GGA-PBEsol run on GeSi5 in I-4m2, #119, under 1 GPa finished: V/N = 20.2 Å³/atom
r2SCAN meta-GGA run on thortveitite-type In2Ge2O7 in C2/m, +0.5% biaxial strain in the (001) plane finished: V/N = 13.0 Å³/atom; vs experiment: unstrained In2Ge2O7 (C2/m): volume 12.73 Å³/atom (300 K, diffraction)